Computed values

We ran AM05 on RbVP2O8 (C2/m, no. 12) and found that its cell volume per atom is 14.8 Å³ per atom. Measurements on RbVP2O8 (P21/c) find a volume of 14.31 Å³/atom (diffraction).
When RhCu7 (P2/m, no. 10) is calculated with PET-OMat-S (machine-learned potential), the cell volume per atom is 12.2 Å³ per atom.
We ran r²SCAN+D3(BJ) on Pt3TeSSe4 (P3m1, no. 156) and found that its cell volume per atom is 21.1 Å³ per atom.
We ran MACE-MPA-0 (machine-learned potential) on TiCo4Cu (F-43m, no. 216) and found that its cell volume per atom is 12.1 Å³ per atom.
We ran GGA-PBEsol on W3Mo2Ru3 (Pm, no. 6) and found that its cell volume per atom is 14.9 Å³ per atom.
When In3N2Sb (P31m) (-1% uniaxial strain along [0001]) is calculated with r²SCAN, the cell volume per atom is 20.9 Å³ per atom.
When C6H6N2O2 (Pna2_1, no. 33) is calculated with HSE06+D3, the cell volume per atom is 9.2 Å³ per atom. As measured, it has a volume of 9.22 Å³/atom (100 K, diffraction).
When Hf3CdHg2Ga6 (C2/m, no. 12) (at 12 GPa) is calculated with GGA-PBEsol, the cell volume per atom is 16.2 Å³ per atom.
When Nb3FeCu (Fmmm, no. 69) is calculated with GGA-PBEsol, the cell volume per atom is 15.5 Å³ per atom.
When Ga3Sc5N7P (P3m1, no. 156) is calculated with GGA-PBEsol, the cell volume per atom is 14.1 Å³ per atom.
We ran GGA-PBEsol on V4MoSi3 (Cmmm, no. 65) (at 2 GPa) and found that its cell volume per atom is 12.9 Å³ per atom.
When CrMoAs2 (Pmc21) (at 4 GPa) is calculated with CHGNet 0.3.0 (machine-learned potential), the cell volume per atom is 15.4 Å³ per atom.
When Sr2ScCuO6 (Fm-3m, no. 225) is calculated with MACE-MPA-0 (machine-learned potential), the cell volume per atom is 12.4 Å³ per atom.
We ran HSE on AgNi2IO6 (R3, no. 146) (remark: not the ground state) and found that its cell volume per atom is 11.6 Å³ per atom.
When KTl3I4 (Cmmm, no. 65) is calculated with r²SCAN-L, the cell volume per atom is 44.2 Å³ per atom.
When AgTlO2 (R-3m, no. 166) (+2.4% biaxial strain in the (11-20) plane) is calculated with GGA-PBEsol, the cell volume per atom is 16.5 Å³ per atom.
When CSe2 (Cmce, no. 64) is calculated with r²SCAN+rVV10, the cell volume per atom is 28.3 Å³ per atom.
When TaRu (P4/mmm) (at 4 GPa) is calculated with MACE-MPA-0 (machine-learned potential), the cell volume per atom is 15.7 Å³ per atom. Experimentally, TaRu (P4/mmm) at ambient pressure has a volume of 15.37 Å³/atom (diffraction).
When MnNiS2O8 (P-3m1, no. 164) is calculated with HSE, the cell volume per atom is 11.6 Å³ per atom.
When CrIrTe (Cmcm) (at 6 GPa) is calculated with SCAN+rVV10, the cell volume per atom is 17.9 Å³ per atom.
We ran HSE on Rb3Cs3Cd6AsP5 (P31m, no. 157) (-1.5% uniaxial strain along [1-100]) and found that its cell volume per atom is 31.9 Å³ per atom.
We ran PET-OMat-S (machine-learned potential) on CaIrFeGe2 (I-4m2, no. 119) and found that its cell volume per atom is 17.6 Å³ per atom.
When FeSe (R-3m) is calculated with GGA-PBEsol, the cell volume per atom is 15.5 Å³ per atom. In the lab, FeSe (P4/nmm) shows a volume of 19.65 Å³/atom (293 K, diffraction).
When ordered Al0.25Ga0.75P0.5As0.5 (R3m, no. 160) is calculated with DFT-LDA, the cell volume per atom is 21.2 Å³ per atom.
We ran HSE on delafossite LaCuO2 (R-3m) (+3% biaxial strain in the (11-20) plane) and found that its cell volume per atom is 18.7 Å³ per atom. As measured, unstrained LaCuO2 (R-3m) has a volume of 18.10 Å³/atom (diffraction).
When ordered Ga0.25Al0.75P0.5As0.5 (Cmm2, no. 35) is calculated with GFN1-xTB (tight binding), the cell volume per atom is 21.8 Å³ per atom.
When V8CrMo3 (C2/m, no. 12) is calculated with GGA-PBEsol, the cell volume per atom is 13.4 Å³ per atom.
When Li2HgSiSe4 (C2, no. 5) is calculated with r²SCAN, the cell volume per atom is 24.4 Å³ per atom.
We ran r²SCAN+rVV10 on TaPdTe4 (Cm) and found that its cell volume per atom is 26.7 Å³ per atom.
We ran PET-OMat-S (machine-learned potential) on Cu2Al3 (P-3m1, no. 164) (+1.6% biaxial strain in the (10-10) plane) and found that its cell volume per atom is 15.1 Å³ per atom.
We ran BEEF-vdW on Zr3NbSi2 (Cmcm, no. 63) and found that its cell volume per atom is 18.5 Å³ per atom.
We ran GGA-PBEsol on Pb3CdSe4 (P4/mmm, no. 123) and found that its cell volume per atom is 27.1 Å³ per atom.